1. ordered Si1.5Ge0.5C (space group No. 156): MACE-MPA-0 (machine-learned potential) average volume per atom 13.4 Å³/atom
2. PbSi2N4 (space group No. 6): PET-MAD-S 1.6 (machine-learned potential) average volume per atom 12.3 Å³/atom
3. Ta2Nb4AsP5 (space group Cm), -1% uniaxial strain along [010]: PET-MAD-S 1.6 (machine-learned potential) average volume per atom 16.1 Å³/atom
4. Se (elemental selenium) (space group No. 152): RPBE+D3 (remark: doubtful: it relaxed to a cell whose proportions differ from the given one's by over 8%) average volume per atom 27.8 Å³/atom; vs experimental value: volume 26.10 Å³/atom (diffraction)
5. In2GaAs2Sb (space group No. 164), under biaxial strain of -1.6% in the (0001) plane: DFT (PBE) average volume per atom 23.7 Å³/atom
6. ordered In0.75Ga0.25P (space group No. 215), uniaxial [110] strain of -2.4%: PET-OMat-S (machine-learned potential) average volume per atom 24.7 Å³/atom
7. La3Ir8Ag (space group No. 160), under biaxial strain of +1.5% in the (0001) plane: PET-MAD-S 1.6 (machine-learned potential) average volume per atom 19.0 Å³/atom
8. GeBi2Sb2Se7 (space group No. 164): rev-vdW-DF2 average volume per atom 27.0 Å³/atom
9. Ru6Ir (space group No. 164): r2SCAN meta-GGA average volume per atom 13.6 Å³/atom
10. Pb8S6SeTe (space group No. 166), uniaxial [0001] strain of -1%: SCAN average volume per atom 27.4 Å³/atom
11. FeCoNi2 (space group No. 216), external pressure of 6 GPa: EAM (force field) average volume per atom 10.9 Å³/atom
12. CoNiSi4 (space group No. 12), under biaxial strain of -1.5% in the (010) plane: GFN1-xTB (tight binding) average volume per atom 14.0 Å³/atom